First-principles data

compound  symmetry  case  functional  atomic volume [A^3/atom]  experiment
F5KNaORbTi  Imm2  -  r2SCAN  15  -
As4BeSn2Zn  I-42m  -  HSE06  24  -
CaLa2RhSr  P4/mmm  -  HSE06  38  -
TaAgZn2  P4mm  -  LDA  15  -
CuAlSe2 (copper aluminum selenide)  P4_2/m  -  r2SCAN  26  CuAlSe2 (I-42d): volume 21.54 Å³/atom (diffraction)
Ca2GaInN2  P4mm  pressure: 6 GPa  HSE06  16  -
O2RbSb  C2/c  -  MACE-MPA-0+D3(BJ) (machine-learned potential)  21  -
Ta2Zr  C2/m  -  PET-OMAD-S (machine-learned potential)  19  -